Computed values

| crystal | space group | system | experiment | functional | formation energy from the elements [eV/atom] |
|---|---|---|---|---|---|
| CsLu3O4F2 | P-3m1, no. 164 | - | - | HSEsol | -3.49 |
| W2Co2SiP | Cmcm, no. 63 | - | - | r2SCAN meta-GGA | -0.24 |
| Fe-I boracite | R3c, no. 161 | - | - | r²SCAN+U | -2.34 |
| LaNiP | P6_3/mmc, no. 194 | - | - | r2SCAN meta-GGA | -1.28 |
| HgTaS2 | P-6m2, no. 187 | - | - | r2SCAN meta-GGA | -0.89 |
| CsTh2Se6 | Immm, no. 71 | - | - | r2SCAN meta-GGA | -1.71 |
| FrAlHBr3 | P2_12_12_1, no. 19 | - | - | HSE06+D3 | -1.27 |
| CaSi(BO3)2 | R-3, no. 148 | - | - | r2SCAN meta-GGA | -2.90 |
| MnZn | I4122 | - | - | r2SCAN meta-GGA | -0.03 |
| ordered Mg0.75Cd0.25S | Pmmm, no. 47 | - | - | r²SCAN+rVV10 | -1.44 |
| LiMg2Zr4Cu | P4/mmm | - | - | r2SCAN meta-GGA | -0.07 |
| Sr3Ni2O5Cl2 | I4/mmm, no. 139 | - | - | r2SCAN meta-GGA | -2.20 |
| LaOsO4 | Cmc2_1, no. 36 | - | - | r2SCAN meta-GGA | -2.30 |
| caesium aluminium molybdate | P-3m1, no. 164 | - | - | r2SCAN meta-GGA | -2.45 |
| BaBi3O4Te2 | Amm2, no. 38 | - | - | r2SCAN meta-GGA | -1.33 |
| La3YFe4O12 | Pm | - | - | r²SCAN+U | -2.84 |
| Tl3AuTeO5 | P-1 | - | - | r2SCAN meta-GGA | -0.82 |
| AgAuBr3Cl | Cc | no spin | - | r²SCAN+rVV10 | -0.37 |
| TlLu2AsSe2 | P-3m1, no. 164 | - | - | rev-vdW-DF2 | -1.39 |
| Co2F5 | Cm | - | - | r²SCAN+U | -2.14 |
| β-sodium trioxovanadate(V) | Pnma, no. 62 | - | NaVO3 (monoclinic, C2/c): formation enthalpy = -1145 kJ/mol (298 K) | r2SCAN meta-GGA | -2.49 |
| SrNi5Ge3 | Cmcm, no. 63 | - | - | r2SCAN meta-GGA | -0.43 |
| MnF2 | Pbcn | - | MnF2 (P42/mnm): formation enthalpy = -856.2 kJ/mol (powder, 298 K, solid-electrolyte emf against Ni/NiF2) | r2SCAN meta-GGA | -2.89 |
| CuCoF6 | P21/c | - | - | r²SCAN+U | -1.90 |
| BeAlThN3 | Cmcm | - | - | DFT (PBE) | -1.21 |
| Ti2Ni2In | P4_2/mnm, no. 136 | - | - | r2SCAN meta-GGA | -0.44 |
| Na4Fe2ZnAs4 | I-42m | - | - | r²SCAN+rVV10 | -0.38 |
| BaSc2F8 | Fm-3m | - | - | DFT-LDA | -3.94 |
| KMnBi | P4/nmm, no. 129 | - | - | r²SCAN+rVV10 | -0.40 |
| SnRuS | P21/c | - | - | r²SCAN+rVV10 | -0.39 |
| LiMgNiIn | F-43m, no. 216 | - | - | r2SCAN meta-GGA | -0.26 |
| NaMnAlAs2 | I-4m2, no. 119 | - | - | r2SCAN meta-GGA | -0.56 |